[PBEsol] sudburyite (PdSb) (remark: without LO-TO splitting): highest phonon wavenumber at q = 0 (without LO–TO splitting) = 206 cm⁻¹
[PET-OMAD-S (machine-learned potential)] LiZnN (F4̄3m): modulus of rigidity (Hill average) = 92.07 GPa, VRH-averaged elastic modulus E = 221.2 GPa, elastic stiffness coefficient c11 = 285.9 GPa, elastic stiffness coefficient c12 = 41.99 GPa, elastic stiffness coefficient c44 = 76.18 GPa, Poisson's ratio (Hill) = 0.201
[LDA (VWN)] O3-NaCoO₂, +1% (0001) biaxial strain: conduction-band effective mass = 1.09 mₑ
[PBEsol] ordered ZnSe₀.₅Te₀.₅ (P4̄m2), -2.4% (001) biaxial strain: strain perpendicular to the (001) plane = 2.789 %
[PBEsol] ordered CsI₀.₇₅Cl₀.₂₅ (Im3̄m): V/N = 43.2 Å3/atom
[PET-OMAD-S (machine-learned potential)] Hf3AlB8 (P6/mmm): formation energy per atom = -0.77 eV per atom
[r²SCAN] fluorite-type PtAl2 (Fm-3m): density of states N(E) averaged over approximately E_F ± 0.2 eV = 0.375 states/eV per atom, average band velocity magnitude at E_F = 10.37 10⁵ m/s, free-carrier plasma energy averaged over all directions = 8.144 eV, direction-averaged ρλ = 8.232 10⁻¹⁶ Ω m²
[optB88-vdW] WC-type ZrS: calculated band-gap energy = 0.00 eV; vs experiment: ZrS (NaCl type, Fm-3m): band gap = 0 eV (a metal, no gap)
[PBEsol] GeC (R3̄m), under uniaxial strain of +1.2% in the [0001] direction: compression modulus = 155 GPa
[PBEsol] cubic ZnSe: Poisson's ratio (Hill) = 0.309, longitudinal wave velocity of the polycrystalline aggregate = 4.402 km s⁻¹, polycrystalline shear wave velocity = 2.313 km s⁻¹, Debye temperature from elastic wave velocities = 273.5 K; vs experiment: Poisson's ratio = 0.28 (polycrystal, CVD), longitudinal speed of sound = 4.27 km/s (298 K), transverse speed of sound = 2.46 km/s, Debye temperature = 271 K
[r²SCAN] Ti₂NbCN₂ (I4/mmm): resistivity–mean free path product in the basal plane = 6.535 10⁻¹⁶ Ω m², out-of-plane (c-axis) ρλ product = 18.61 10⁻¹⁶ Ω m², Poisson's ratio (Hill) = 0.221, longitudinal wave velocity of the polycrystalline aggregate = 9.562 km s⁻¹, polycrystalline shear wave velocity = 5.724 km s⁻¹, Debye temperature from elastic wave velocities = 871.2 K
[BLYP] delafossite CuScO₂ (R3̄m): modulus of rigidity (Hill average) = 45.34 GPa, VRH-averaged elastic modulus E = 121.3 GPa, elastic stiffness coefficient c11 = 192.7 GPa, elastic stiffness coefficient c12 = 59.67 GPa, elastic stiffness coefficient c13 = 82.15 GPa
[r²SCAN] Cu₂RhPt (I4/mmm): lowest zone-centre optic mode frequency (negative when imaginary) = 101.6 cm⁻¹
[PBEsol] MgZn2O3 (I-4m2), -1% biaxial strain in the (100) plane (remark: without LO-TO splitting): highest phonon wavenumber at q = 0 (without LO–TO splitting) = 583 cm⁻¹
[PBE] B1 NaBr: V/N = 27.5 Å3/atom; vs experiment: volume = 26.64 Å³/atom (diffraction)
[PBEsol] fcc Ir (Fm-3m), +2.4% uniaxial strain along [001]: V/N = 14.2 Å3/atom; vs experiment: unstrained Ir (Fm-3m): volume = 14.15 Å³/atom (diffraction)